First-principles data

wurtzite-derived Zn2PN3, uniaxial [100] strain of -1.2%
functional: DFT-HSE06
calculated band gap: 4.2 eV
observed: unstrained Zn2PN3 (Cmc21): band gap = 3.7 eV (powder, diffuse reflectance)